First-principles data

[SevenNet-0 (machine-learned potential)] Os2ThSi2 (I4/mmm), ε_[001] = -1.5%, uniaxial (remark: without LO-TO splitting): maximum zone-center phonon frequency (no LO-TO splitting) = 352 cm⁻¹
[PBE+D3(BJ)] Al2GaN3 (P3m1), -0.75% (10-10) biaxial strain (remark: doubtful): effective mass of electrons = 0.25 mₑ
[PBE] HgCsBr3 (P63/mmc) (remark: doubtful: it includes the strain energy of another functional's geometry): formation energy per atom = -1.12 eV per atom
[r2SCAN] TiWGe (P-62m), at 6 GPa: density of states N(E) averaged over approximately EF ± 0.2 eV = 0.762 states/eV per atom
[GW (G0W0 from LDA)] calcium titanate (CaTiO3) (Pm-3m), fixed PbTiO3 cell: calculated VBM–CBM gap = 3.37 eV; vs measured: unstrained CaTiO3 (Pnma): band gap 3.49 eV
[RPBE] Zr2HfCN2 (I4/mmm), on the lattice of Ti2HfCN2: density of states N(E) averaged over approximately EF ± 0.2 eV = 0.234 states/eV per atom
[PBEsol] YHf2 (R-3m): crystallographic density Dx = 10.27 g/cm3, average nearest-neighbour interatomic distance = 3.093 Å, lattice constant a = 3.257 Å, c-axis length = 23.56 Å, average Hf-site bond length (12 nearest neighbors) = 3.214 Å
[PBE] Ge2BiSb3Te8, free-standing 2D crystal, isotropic in-plane strain of +2.25% (remark: doubtful): electron affinity (EA) = 4.61 eV
[PBE] rock-salt strontium telluride, +1.6% (001) biaxial strain (remark: without LO-TO splitting): maximum zone-center phonon frequency (no LO-TO splitting) = 126 cm⁻¹
[PET-OMat-S (machine-learned potential)] RuCrO3 (R3c) (remark: not the ground state): compression modulus = 202 GPa
[PBE] RuPbO3 (Pm-3m): magnetization M = 0.30 μB per atom
[PBEsol] LiNbO3-type lithium tantalate: static k value = 40.6; vs measured: static permittivity 46 (single crystal, approximate typical value)
[HSE06] Ga3AlSb4 (P-43m): calculated lowest direct band-gap energy E_dir = 0.613 eV
[PBEsol] Al4PAs2Sb (Pm), -0.75% (010) biaxial strain (remark: without LO-TO splitting): maximum zone-center phonon frequency (no LO-TO splitting) = 421 cm⁻¹
[r2SCAN+D3(BJ)] W4S3Te5 (Pm), ε_[010] = +2%, uniaxial: longest W–neighbour distance in the first coordination sphere = 2.845 Å, mean lateral strain ε_lat = -0.564 %
[PBE] LaMnFeGe2 (I-4m2) (remark: doubtful): lattice constant a = 4.120 Å, c-axis length = 10.66 Å, crystallographic density Dx = 7.250 g/cm3, average nearest-neighbour interatomic distance = 2.586 Å, shortest Ge–neighbor distance in the first coordination shell = 2.426 Å, longest Ge–neighbour distance in the first coordination sphere = 2.426 Å
[PW91] Hf2Co12P7 (P-6), no spin (remark: doubtful): density of states N(E) averaged over approximately EF ± 0.4 eV = 0.834 states/eV per atom
[PBE] WTiN (P31m), +1.2% (0001) biaxial strain: volume = 12.4 Å^3/atom
[PBE] Al2Ta3Ti3C4 (P3m1): density of states N(E) averaged over approximately EF ± 0.4 eV = 0.328 states/eV per atom
[PET-OMat-S (machine-learned potential)] L10 PtZn: volume = 14.6 Å^3/atom; vs measured: volume 14.40 Å³/atom (diffraction)
[PBE] alpha-bismuth triborate (remark: doubtful): lattice parameter b = 5.578 Å; vs measured: a = 7.12, b = 4.995, c = 6.508 Å (four-circle X-ray diffraction, on the paper's own axes)
[PBEsol] Ti2ZrHfO8 (C222), ε_[001] = +0.8%, uniaxial: effective mass of electrons = 0.74 mₑ
[PBE] Pb6S3SeTe2 (C2/m), ε_[100] = +0.8%, uniaxial: longest Te–neighbour distance in the first coordination sphere = 3.257 Å, mean lateral strain ε_lat = -0.259 %
[PBE] Ni6SbS2 (I4mm): volume = 13.4 Å^3/atom
[SevenNet-l3i5 (machine-learned potential)] Si5C3Ge2 (I-4m2), -1.6% (001) biaxial strain (remark: doubtful: it relaxed to a cell whose proportions differ from the given one's by over 8%): total energy per atom referenced to zero strain = 2.478 meV per atom, average in-plane stress (tensile positive) = -1.730 GPa
[PBEsol] Mo2WN3 (P63/mmc): lattice constant a = 2.833 Å, c-axis length = 17.02 Å, crystallographic density Dx = 11.73 g/cm3, average nearest-neighbour interatomic distance = 2.159 Å, shortest W–neighbor distance in the first coordination shell = 2.161 Å, longest W–neighbour distance in the first coordination sphere = 2.161 Å
[PET-OMat-S (machine-learned potential)] Sn4Ir3Ru (R3): compression modulus = 171 GPa
[PBE] CoMo (Pm-3m) (remark: doubtful): average Fermi velocity = 3.380 10⁵ m/s
[rSCAN] AuCu3-type YSn3 (Pm-3m) (remark: doubtful): density of states N(E) averaged over approximately EF ± 0.2 eV = 0.470 states/eV per atom
[PBEsol] FeNi (P-6m2): volume = 10.7 Å^3/atom; vs measured: FeNi (P4/mmm): volume 11.49 Å³/atom (diffraction)
[rev-vdW-DF2] WMo3Te8 (P-6m2), +2% uniaxial strain along [0001]: mean lateral strain ε_lat = -0.124 %
[PBEsol] CdPbSSe (R3m), ε_[0001] = +2%, uniaxial: calculated lowest direct band-gap energy E_dir = 0.915 eV